Computed values

ScInN2 (P4/mmm) by SevenNet-0 (machine-learned potential) -> shear modulus (VRH average) 91.71 GPa, Hill-averaged Young's modulus 236.1 GPa, elastic constant C11 314.2 GPa, elastic constant C12 94.51 GPa, elastic constant C13 136.7 GPa, elastic constant C33 299.1 GPa
Au (Fm-3m) by PBE+SOC -> D(E) averaged from about 0.2 eV below to about 0.2 eV above EF 0.298 states/eV per atom, mean Fermi velocity ⟨vF⟩ 12.93 10⁵ m/s
Fe2CoPtNi4 (Pmmm) by optB88-vdW -> magnetization M 1.26 Bohr magnetons per atom
RuAl2 (Fddd), +2% uniaxial strain along [100], other dimensions held by PET-MAD-S 1.6 (machine-learned potential) -> lowest ω_opt(Γ) (< 0 if imaginary) 115.9 cm⁻¹
Bi2TaNbO8 (Pm), -1.5% uniaxial strain along [100] by GGA-PBEsol -> largest Ta–ligand distance in the first coordination shell 2.097 Å, mean ε_trans 0.163 %
HfSe2 (P63/mmc) by rVV10 (remark: without LO-TO splitting) -> highest Γ-point phonon frequency 220 cm⁻¹
WMoS4 (Pm), -0.5% biaxial strain in the (001) plane by GW (G0W0 from PBE) -> calculated minimum vertical band gap 1.988 eV; vs observed: unstrained Mo0.5W0.5S2 (alloy, 2H, P63/mmc): smallest direct gap 1.94 eV (80 K, reflectance spectroscopy)
Cs2TeI6 (Fm-3m) by GGA-PBE -> cell volume per atom 45.3 A^3/atom